Simulation summary

When unstrained ZnO (zinc blende, F-43m) is measured, the band gap is 3.27 eV. Within DFT-HSE06, cubic ZnO (F-43m) (biaxial ε$_∥$ = -1.5%, (111) plane) is found to have a theoretical smallest direct gap of 2.239 eV.

Within DFT-PBEsol, monoclinic MgCdZn$_2$Te$_4$ (Cm) is found to have a theoretical smallest direct gap of 1.148 eV.

Within DFT-PBE, tetragonal PbTiO$_3$ (P4mm) (remark: doubtful: it relaxed to a cell whose proportions differ from the given one's by over 8%) is found to have a theoretical smallest direct gap of 2.867 eV.

monoclinic ordered Ge$_{0.25}$Si$_{0.75}$O$_2$ (C2/m) (biaxial ε$_∥$ = +1%, (100) plane) was studied in GW (G0W0 from PBEsol), where its theoretical smallest direct gap equals 6.374 eV.

In experiments on AgBr (phase not stated) at ambient pressure, the smallest direct gap is 4.44 eV (4.2 K, exciton peak plus binding energy, optical absorption). Within PBE0, B1 AgBr (at 4 GPa) is found to have a theoretical smallest direct gap of 4.545 eV.

Experimentally, Mg0.5Zn0.5O (alloy, P63mc) has a band gap of 4.5 eV (film). rhombohedral ordered Mg$_{0.5}$Zn$_{0.5}$O (R-3m) (-1.5% strain applied along the [0001] axis) was studied in PBE+U+D3(BJ)-ATM, where its theoretical smallest direct gap equals 3.203 eV.

Within DFT-HSE06, cubic K$_2$SnCl$_6$ (biaxial ε$_∥$ = +1.5%, (001) plane) is found to have a theoretical smallest direct gap of 3.763 eV.

rhombohedral GaAlAsSb (R3m) (+1.5% shear deformation between [1-100] and [11-20]) was studied in HSE06@PBE, where its theoretical smallest direct gap equals 0.985 eV.